First-principles data

According to hybrid DFT (HSE06), the strontium lanthanum oxide Sr₃LaO₄ (C2/m, #12) has a V/N of 17.0 Å^3/atom.
At the DFT (r2SCAN) level, the rhodium cobalt phosphide RhCoP (F4̄3m, #216) shows a V/N of 12.6 Å^3/atom.
According to DFT-PBEsol, wurtzite CdS (P63mc) (+2% uniaxial strain along [0001]) has a V/N of 24.9 Å^3/atom. In the lab, unstrained CdS (P63mc) shows a volume of 25.12 Å³/atom (diffraction).
At the HISS level, AuCuIn2Te4 (I-42m) shows a V/N of 31.4 Å^3/atom.
At the rev-vdW-DF2 level, Sc2GeSe (R-3m) shows a V/N of 20.6 Å^3/atom.
According to PET-MAD-S 1.6+D3(BJ) (machine-learned potential), the indium gallium telluride InGaTe₃ (Cmc2₁, #36) (+3% [100] uniaxial strain) has a V/N of 32.0 Å^3/atom.
At the hybrid DFT (HSE06) level, Zr₃C₂P (P6₃/mmc, #194) shows a V/N of 14.7 Å^3/atom.
According to PET-OMAD-S (machine-learned potential), ordered BaRhSi₁.₅Ge₁.₅ (C2, #5) (-1.5% [001] uniaxial strain) has a V/N of 19.6 Å^3/atom.
At the PET-OMat-S (machine-learned potential) level, delafossite CuInO₂ shows a V/N of 14.2 Å^3/atom. When it is measured, the volume is 13.60 Å³/atom (diffraction).
According to rigid-ion Morse (force field), Sc2ZnO4 (R3m) (at 8 GPa) has a V/N of 11.9 Å^3/atom.
At the DFT (r2SCAN) level, ordered Mg₀.₂₅Zn₀.₇₅S₀.₂₅Se₀.₇₅ (Pmm2, #25) shows a V/N of 22.7 Å^3/atom.
At the vdW-DF3-opt1 level, the zirconium vanadium carbide ZrVC (C2/m, #12) shows a V/N of 13.7 Å^3/atom.
At the DFT-PBEsol level, the Sc-Pd-Au compound Sc₂PdAu (P4/mmm, #123) shows a V/N of 18.2 Å^3/atom.
According to PET-OMAD-S (machine-learned potential), Ti2Se (P63/mmc) has a V/N of 16.9 Å^3/atom. Experimentally, Ti2Se (Pnnm) has a volume of 16.46 Å³/atom (diffraction).
According to MS0, Nb2Mn (I4/mcm) has a V/N of 15.9 Å^3/atom.
At the r2SCAN+rVV10 level, 1T-TiSe₂ shows a V/N of 22.0 Å^3/atom. Experimentally, it has a volume of 21.60 Å³/atom (diffraction).
According to DFT-PBEsol, the Mg-Fe-Pt compound MgFePt₂ (P4/mmm, #123) (remark: doubtful: it relaxed to a cell whose proportions differ from the given one's by over 8%) has a V/N of 14.4 Å^3/atom.
According to DFT-PBEsol, the Ag-Cu compound AgCu (P6₃/mmc, #194) has a V/N of 16.0 Å^3/atom.
At the SevenNet-l3i5 (machine-learned potential) level, the Sr-Ir-Zn compound SrIrZn₂ (R3m, #160) shows a V/N of 22.6 Å^3/atom.
At the Stillinger-Weber (force field) level, ZnTe (P6422) (remark: doubtful: it relaxed to a cell whose proportions differ from the given one's by over 8%) shows a V/N of 26.8 Å^3/atom. Experiment gives ZnTe (F-43m) a volume of 28.22 Å³/atom (diffraction).
At the DFT-PBEsol level, CsRbK₂ZnAs₂ (R3m, #160) shows a V/N of 38.9 Å^3/atom.
According to BEEF-vdW, CuAg2C3N3S3 (Cm) (+1.2% biaxial strain in the (001) plane) has a V/N of 22.4 Å^3/atom.
At the DFT-PBEsol level, CsHS (P2₁/m, #11) shows a V/N of 29.5 Å^3/atom.
According to DFT-PBEsol, the silver aluminum selenide AgAlSe₂ (P3m1, #156) has a V/N of 20.9 Å^3/atom. In the lab, AgAlSe2 (I-42d) shows a volume of 23.83 Å³/atom (diffraction).